First-principles data

mBEEF gives Rb2TlSbO4 (Imm2) a volume of 23.4 Å³ per atom.

r²SCAN gives ordered LaIrGe0.5Si0.5 (P4mm) a volume of 22.2 Å³ per atom.

r²SCAN predicts that BaMgPdZn (Cm) has a volume of 26.5 Å³ per atom.

HSE06 gives ScRhNiCu (F-43m) a volume of 13.9 Å³ per atom.

SevenNet-0 (machine-learned potential) gives SrCu3Ag2 (P6/mmm) a volume of 18.8 Å³ per atom.

Measurements on CaSiO3 (P-1) find a volume of 12.18 Å³/atom (diffraction). OFR2 gives cubic CaSiO3 perovskite a volume of 9.1 Å³ per atom.

r2SCAN+SOC gives In3Bi2 (P-3m1) a volume of 33.2 Å³ per atom.

MACE-MPA-0 (machine-learned potential) gives MgRhNiIn (F-43m) a volume of 15.6 Å³ per atom.

optPBE-vdW predicts that SrCa5P3At3 (Cm) (at 1.5 GPa) has a volume of 30.7 Å³ per atom.

PBEsol predicts that Ga3AlNAs3 (Pmm2) has a volume of 19.0 Å³ per atom.

r²SCAN predicts that HfMnAu4 (P4/mmm) (pressurized to 4 GPa) has a volume of 17.2 Å³ per atom.

r²SCAN predicts that TaV2SiC4 (P3m1) ((10-10)-plane biaxial strain: +2%) has a volume of 12.0 Å³ per atom.

PBEsol gives Tl2TeS4 (I4/m) a volume of 26.6 Å³ per atom.

HSE06 predicts that InSbO2 (P6_3/mmc) has a volume of 15.8 Å³ per atom.

PET-MAD-S 1.6+D3(BJ) (machine-learned potential) predicts that RaSrS2 (R-3m) has a volume of 30.9 Å³ per atom.

PET-OMat-S (machine-learned potential) gives MoPdGa (P-6m2) a volume of 15.3 Å³ per atom.

SevenNet-l3i5+D3(BJ) (machine-learned potential) predicts that CdN6 (C2) has a volume of 13.7 Å³ per atom.

SevenNet-l3i5 (machine-learned potential) predicts that MgScCuZn (F-43m) has a volume of 17.0 Å³ per atom.

PET-MAD-S 1.6 (machine-learned potential) gives ordered In0.5Al0.25Ga0.25Te (I-42m) a volume of 31.2 Å³ per atom.

PBEsol predicts that BaPbLu4O8 (Amm2) has a volume of 14.5 Å³ per atom.

PET-MAD-S 1.6 (machine-learned potential) predicts that LaLuO3 (Pnma) ((001)-plane biaxial strain: +1%) has a volume of 14.6 Å³ per atom.

When unstrained S (Fddd) is measured, the volume is 25.52 Å³/atom (diffraction). r2SCAN+D3(BJ) gives S (P3_221) (uniaxial [0001] strain of -0.75%) a volume of 23.9 Å³ per atom.

PBE0 gives In5AlP6 (R3) a volume of 24.7 Å³ per atom.

PBEsol predicts that FeTaF6 (Fm-3m) (uniaxial [001] strain of -1%) has a volume of 16.1 Å³ per atom.